Compound; Symmetry; System; Theory; Remark; Result; measured
PbGeCTe; R3m, No. 160; -; DFT (LDA); -; "average DOS within approximately ±0.2 eV of the Fermi level 0.239 states/eV per atom; Fermi-surface average of vF 12.47 10⁵ m/s"; -
WP; P-6m2; -; PW91; -; "average DOS within approximately ±0.2 eV of the Fermi level 0.376 states/eV per atom; Fermi-surface average of vF 6.889 10⁵ m/s"; -
antifluorite magnesium plumbide; -; -; DFT-PBEsol; -; average DOS within approximately ±0.2 eV of the Fermi level 0.099 states/eV per atom; -
Mo2Cr(110) slab; I4/mmm, No. 139; thickness t = 10.9 Å; rVV10; doubtful; average DOS within approximately ±0.2 eV of the Fermi level 0.899 states/eV per atom; -
orthorhombic nickel germanide; -; -; rSCAN; -; average DOS within approximately ±0.2 eV of the Fermi level 0.271 states/eV per atom; -
beta-diplatinum silicide; -; -; DFT-PBEsol; -; average DOS within approximately ±0.2 eV of the Fermi level 0.202 states/eV per atom; -
NbMoS4; C2/m, No. 12; two-dimensional (2D) nanosheet, 2-layer; PBE+D3(BJ); -; average DOS within approximately ±0.2 eV of the Fermi level 0.515 states/eV per atom; -
hafnium ditelluride; P-3m1, No. 164; two-dimensional (2D) nanosheet, thickness 1 layer; DFT-r2SCAN; -; average DOS within approximately ±0.2 eV of the Fermi level 0.234 states/eV per atom; -
CoNiGeSi(100) slab; P2_1, No. 4; thickness t = 13.5 Å; DFT (LDA); -; average DOS within approximately ±0.2 eV of the Fermi level 0.439 states/eV per atom; -
ZrSnTe4; P2/m, No. 10; two-dimensional (2D) nanosheet, 2-layer; PBE+D3(BJ); doubtful; average DOS within approximately ±0.2 eV of the Fermi level 0.350 states/eV per atom; -
PdPtSn8(100) slab; C222, No. 21; thickness t = 12.9 Å; DFT-r2SCAN; -; average DOS within approximately ±0.2 eV of the Fermi level 0.486 states/eV per atom; -
B2 nickel monoaluminide(110) slab; -; thickness t = 16.2 Å; optB86b-vdW; -; average DOS within approximately ±0.2 eV of the Fermi level 0.477 states/eV per atom; -
palladium; -; (10-10) thin film, ≈9 Å thick, Pd → Pt substitution at the outermost Pd sites; DFT-PBE; -; average DOS within approximately ±0.2 eV of the Fermi level 1.494 states/eV per atom; -
LuNiZnIn; F-43m, No. 216; -; WC; -; "average DOS within approximately ±0.2 eV of the Fermi level 0.466 states/eV per atom; Fermi-surface average of vF 5.092 10⁵ m/s"; -
BaMg2; -; (10-10) thin film, ~11 Å thick; DFT-PBEsol; -; average DOS within approximately ±0.2 eV of the Fermi level 0.975 states/eV per atom; -
PdAg3(11-20) slab; P-6m2, No. 187; thickness t = 7.1 Å; DFT-PBEsol; doubtful; average DOS within approximately ±0.2 eV of the Fermi level 0.381 states/eV per atom; -
Au2Cu2InSn; I4mm, No. 107; -; DFT (LDA); -; average DOS within approximately ±0.2 eV of the Fermi level 0.295 states/eV per atom; -
MgSiTe3; R3m, No. 160; two-dimensional (2D) nanosheet, thickness 1 layer; DFT-r2SCAN; -; average DOS within approximately ±0.2 eV of the Fermi level 0.400 states/eV per atom; -
tetragonal tungsten disilicide; -; -; DFT-PBE; -; average DOS within approximately ±0.2 eV of the Fermi level 0.091 states/eV per atom; -
ordered Ta0.5Nb0.5N(010) slab; Pmm2, No. 25; thickness t = 10.3 Å; DFT-r2SCAN; -; average DOS within approximately ±0.2 eV of the Fermi level 0.390 states/eV per atom; -
C14 Laves phase CaLi2(10-10) slab; P6_3/mmc, No. 194; thickness t = 10.6 Å; DFT-r2SCAN; -; average DOS within approximately ±0.2 eV of the Fermi level 0.705 states/eV per atom; -
MnFeNi2; I-4m2, No. 119; -; DFT-PBEsol; not the ground state; "average DOS within approximately ±0.2 eV of the Fermi level 1.510 states/eV per atom; Fermi-surface average of vF 2.173 10⁵ m/s; spin polarization near the Fermi level -2.75 %; max. atomic spin moment ms 0.967 μB"; -
Ta2TiC3; Immm; (001) surface, 9.4 Å film; DFT-r2SCAN; -; average DOS within approximately ±0.2 eV of the Fermi level 0.320 states/eV per atom; -
PtNiSi2; Pmn21; (100) surface, 7.0 Å film; DFT-PBE; -; average DOS within approximately ±0.2 eV of the Fermi level 0.441 states/eV per atom; -
TiMoSi4(110) slab; F222, No. 22; thickness t = 8.0 Å; DFT-PBEsol; -; average DOS within approximately ±0.2 eV of the Fermi level 0.494 states/eV per atom; -
LuNi2B2C; I4/mmm; (100) surface, 6.8 Å film; DFT-PBEsol; -; average DOS within approximately ±0.2 eV of the Fermi level 0.481 states/eV per atom; -
MoGaAs; I4mm; (100) surface, 4.9 Å film; RPBE; -; average DOS within approximately ±0.2 eV of the Fermi level 0.541 states/eV per atom; -
TaWN2(11-20) slab; P-6m2, No. 187; thickness t = 7.2 Å; DFT-r2SCAN; -; average DOS within approximately ±0.2 eV of the Fermi level 0.422 states/eV per atom; -
ZrTi2N3(110) slab; I4/mmm, No. 139; thickness t = 4.4 Å; DFT-PBE; -; average DOS within approximately ±0.2 eV of the Fermi level 0.498 states/eV per atom; -
L10 NiPt; -; -; rev-vdW-DF2; -; "average DOS within approximately ±0.2 eV of the Fermi level 1.565 states/eV per atom; Fermi-surface average of vF 3.179 10⁵ m/s; spin polarization near the Fermi level -38.31 %; max. atomic spin moment ms 0.655 μB"; Ni0.5Pt0.5 (alloy, Fm-3m): ordered moment = 0.28 μB (for Ni, magnetic diffuse neutron scattering)
LiBi2(010) slab; Cmcm, No. 63; thickness t = 7.6 Å; rVV10; -; average DOS within approximately ±0.2 eV of the Fermi level 0.490 states/eV per atom; -
AlCu; -; (11-20) thin film, ≈10 Å thick, Al → Ga substitution at the outermost Al sites; DFT-PBEsol; -; average DOS within approximately ±0.2 eV of the Fermi level 0.300 states/eV per atom; -